Simulation summary

Task: estimate the PET-MAD-S 1.6 (machine-learned potential) result for TiWCAs in P6_3mc.
Answer: volume 13.2 Å³ per atom

Q: What does HSE06 give for Cu3GeS4 in I-42m?
A: The formation energy is -0.39 eV per atom.

Task: estimate the LDA result for cadmium copper vanadium oxide (CdCuVO4) in Cm.
Answer: density of states within about 0.2 eV of the Fermi level 0.397 states/eV per atom and largest spin moment on one atom 0.000 μB

Task: estimate the PET-MAD-S 1.6 (machine-learned potential) result for Hg6S2Te3Se in P1.
Answer: shear modulus (Hill average) 13.20 GPa, Young's modulus (Hill average) 36.05 GPa, highest zone-centre vibration of the computed cell 254.3 cm⁻¹, energy of mixing from Hg3SSe2 and Hg3STe2 in the Cmc21 structure 3.012 meV/atom, Poisson's ratio (Hill average) 0.365 and longitudinal speed of sound in a polycrystal 2.847 km/s

Task: estimate the HSE06 result for lutetium copper silicide (LuCuSi) in P6_3/mmc.
Answer: volume 17.7 Å³ per atom
Experiment gives it a volume of 17.33 Å³/atom (diffraction).

Task: estimate the LDA result for Pd6SnPb intermetallic in Fm-3m (remark: doubtful: it includes the strain energy of another functional's geometry).
Answer: energy of mixing from Pd3Pb and Pd3Sn in the Pm-3m structure 5.167 meV/atom

Task: estimate the r2SCAN result for Ir5Pt intermetallic in Cmmm (remark: without LO-TO splitting).
Answer: highest zone-center phonon frequency 196 cm⁻¹

Task: estimate the PBEsol result for gallium aluminum nitride (GaAlN2) in R-3m (+2.25% uniaxial strain along [0001]).
Answer: volume 9.0 Å³ per atom